First-principles data

Crystal	Symmetry	Functional	Result	measured
trirutile LiNbO6W	-	r²SCAN	calculated direct band gap 2.92 eV	-
Ba3(O2)F4	C2/m	HSE	calculated E_g 5.24 eV	-
EuOF	R-3m	the Hubbard-I limit (on PBEsol, with multiplets scaled to measurement)	valence-band-to-4f charge-transfer energy 3.8 eV; Ln valence from DFT+Hubbard-I 3	-
Ba2CoO6Tc	Fm-3m	r2SCAN+U	magnetization M 0.00 Bohr magnetons per atom	-
rhombohedral BiI3	-	r2SCAN+D4	ρ 5.54 g cm⁻³; energy relative to the most stable decomposition products -141 meV atom⁻¹	density 5.7 g/cm³ (293 K)
Cl5FeK2	C2/c	r2SCAN+rVV10	maximum atomic magnetic moment μ_max 3.73 Bohr magnetons; spontaneous magnetization 0.00 T; energy advantage of parallel spin alignment over the best alternative arrangement -2 meV per magnetic atom	-
C4MgMn3	P-43m	r²SCAN	average volume per atom 11.5 Å³ per atom	-
CrSi2O5	Pmma	r2SCAN+U	calculated E_g 3.52 eV	-
Os2MnSb	Fm-3m	r²SCAN	calculated E_g 0.00 eV	-
BaPdS2	Cmcm	GGA-PBE	magnetization M 0.00 Bohr magnetons per atom	-
Ba4InNbO8	Cmmm	r²SCAN	magnetization M 0.00 Bohr magnetons per atom	-
LiCrTe2	P-3m1	r2SCAN+rVV10	ρ 5.65 g cm⁻³; energy relative to the most stable decomposition products -20 meV atom⁻¹; E_coh per atom 3.34 eV atom⁻¹	-
trirutile O6Ta2V	-	PBEsol+DMFT at 600 K	proportion of states on the magnetic ions at that gap's poorer edge 8 %	-
HgNa2Se4Sn	I-4	HSE	E_f -0.74 eV atom⁻¹	-
Cl5OP	P-1	r2SCAN+D4	magnetization M 0.00 Bohr magnetons per atom	-
Fe2Ni3O9Te	P6_3cm	r²SCAN	average volume per atom 10.2 Å³ per atom	-
VPO4·H2O	C2/c	r²SCAN	average volume per atom 9.7 Å³ per atom	-
LuPb2S4Tl	Cmmm	r2SCAN+rVV10	E_f -1.17 eV atom⁻¹	-
BBe2F2KO3	R32	GGA-PBEsol	PBEsol (∂P/∂T)_V at room temperature 1.84 MPa/K	-
ordered Ba2Mg0.5Hg0.5P2	Cm	r²SCAN	r2SCAN high-frequency relative permittivity 8.94	-
wurtz-kesterite Li2Se4SnZn	-	HSEsol	calculated direct band gap 2.59 eV; ρ 4.40 g cm⁻³; energy relative to the most stable decomposition products -16 meV atom⁻¹	band gap 2.0 eV (monoclinic), density 4.362 g/cm³ (monoclinic, calculated from X-ray cell)
CaMg2Pt	Pnma	r²SCAN	average volume per atom 22.3 Å³ per atom	-
BaCuScTe3	Cmcm	HSE	E_f -1.38 eV atom⁻¹	-
LiAlS2	Pna21	HSE	average volume per atom 19.9 Å³ per atom	-
ScTe2Ti	P-3m1	GGA-PBEsol	magnetization M 0.00 Bohr magnetons per atom	-
FeO4RbSi	P6_3	r2SCAN+U	E_f -2.44 eV atom⁻¹	-
OsSiV2	P4_2/mmc	r²SCAN	ρ 10.28 g cm⁻³; E_coh per atom 6.00 eV atom⁻¹; DOS(E_F) 0.63 per eV per atom	-
CdCl3K	Pnma	HSE	calculated E_g 5.07 eV	-
ArO6Si3	I4_1/amd	r²SCAN	ρ 2.37 g cm⁻³; energy relative to the most stable decomposition products 57 meV atom⁻¹; E_coh per atom 5.77 eV atom⁻¹	-
CeNiP	P6_3/mmc	r²SCAN	average volume per atom 18.0 Å³ per atom	-
CrLuSe3	Pnma	r2SCAN+rVV10	E_f -1.41 eV atom⁻¹	-
Ca3CdPb2	P-3m1	GGA-PBE	E_f -0.50 eV atom⁻¹	-